Within DFT (PBE), PdTeSe (112̄0) (P3m1) (7.8 Å film) is found to have a vacuum work function of 4.7 eV.

A (101̄0) slab of TaNb₂N₃ (about 7 Å thick ({11-20} on the underlying hexagonal axes), with C for the outermost N) was studied in r2SCAN meta-GGA, where its vacuum work function equals 4.2 eV.

Within DFT (PBE), LiYAlSi₂ (100) (Imm2) (4.0 Å film) is found to have a vacuum work function of 3.4 eV.

Within PBE+D3(BJ), AgCuAl₃ (112̄0) (P3m1) (6.3 Å film) is found to have a vacuum work function of 4.6 eV.

Experimentally, TiSi2 (Fddd) has a work function of 4 eV. C54-titanium disilicide (010) (8.3 Å film) was studied in DFT-LDA, where its vacuum work function equals 4.7 eV.

In the lab, C (graphene, P63/mmc) shows a work function of 4.5 eV (monolayer, UPS). Within r2SCAN+rVV10, a nanosheet of hexagonal graphite (carbon) (1 layer) (remark: doubtful) is found to have a vacuum work function of 4.3 eV.

Within r2SCAN+SOC, alpha-ThSi2-type lanthanum disilicide (100) (10.7 Å film) is found to have a vacuum work function of 3.5 eV.

Within DFT (PBEsol), the (100) surface of CeNi2Ge2 (I4/mmm) (4.1 Å film) is found to have a vacuum work function of 4.1 eV.